Compound, Symmetry, Case, Method, Remark, Result, measured
ZrIrNiSi₂, #119, at the lattice parameters of ZrCoNiSi₂, WC, -, DOS near E_F (about ±0.2 eV) 0.546 states/eV per atom, -
CaZn₂In, #123, at the lattice parameters of CaAu₂In, MS2, -, DOS near E_F (about ±0.2 eV) 0.502 states/eV per atom; average electron speed at the Fermi level 8.143 10⁵ m/s, -
delafossite PdCoO₂, -, [11-20]–[1-100] shear strain: +1.2%, r2SCAN, -, DOS near E_F (about ±0.2 eV) 0.127 states/eV per atom; directionally averaged bare plasma frequency 3.767 eV; mean ρ_0 × λ over crystal directions 23.25 10⁻¹⁶ Ω m²; strain energy 0.430 meV/atom; τ_shear 1.185 GPa, "PdCoO2 (R-3m): plasma energy 4.13 eV (in the basal plane, at 295 K, from the optical conductivity, on a single crystal)"
Rh2PdAl, P4/mmm, -, WC, -, DOS near E_F (about ±0.2 eV) 0.776 states/eV per atom; average electron speed at the Fermi level 4.261 10⁵ m/s, -
Zr₃Ru₂NiGa₃, #189, -, PBEsol, -, DOS near E_F (about ±0.2 eV) 0.620 states/eV per atom; isotropic shear modulus μ (Hill approximation) 67.41 GPa; Hill Young's modulus E_H 178.0 GPa; elastic stiffness coefficient c11 248.7 GPa; elastic stiffness coefficient c12 111.3 GPa; elastic stiffness coefficient c13 139.3 GPa, -
Zn₂YSnN, #123, -, r2SCAN, -, DOS near E_F (about ±0.2 eV) 0.121 states/eV per atom; directionally averaged bare plasma frequency 3.500 eV; intraband plasma energy for polarisation parallel to the basal plane 3.928 eV; c-axis unscreened plasma energy 2.429 eV; mean ρ_0 × λ over crystal directions 36.68 10⁻¹⁶ Ω m²; ρ_0λ within the basal plane 29.27 10⁻¹⁶ Ω m², -
Ba₂MgCd₃Ge₄, #21, +0.5% equibiaxial strain in (001), r2SCAN, doubtful, DOS near E_F (about ±0.2 eV) 0.290 states/eV per atom, -
HfAuZn₂, #216, -, HSE06, -, DOS near E_F (about ±0.2 eV) 0.316 states/eV per atom; average electron speed at the Fermi level 7.415 10⁵ m/s, -
WNb₃C₃, #160, -, HSE06, -, DOS near E_F (about ±0.2 eV) 0.295 states/eV per atom, -
Sc2Te3, C2/c, at 4 GPa, BEEF-vdW, -, DOS near E_F (about ±0.2 eV) 0.079 states/eV per atom, -
anti-ThCr2Si2-type Er₂BiO₂, -, -, PBEsol, -, DOS near E_F (about ±0.2 eV) 2.329 states/eV per atom; electron spin polarization in an energy window around E_F -94.23 %; largest atomic spin magnetic moment 2.719 Bohr magnetons, -
TiMoGe2Si2, Amm2, "+2% uniaxial strain along [001], other dimensions held", SOGGA, -, DOS near E_F (about ±0.2 eV) 0.425 states/eV per atom; strain energy 6.103 meV/atom; uniaxial stress σ (positive in tension) 6.864 GPa, -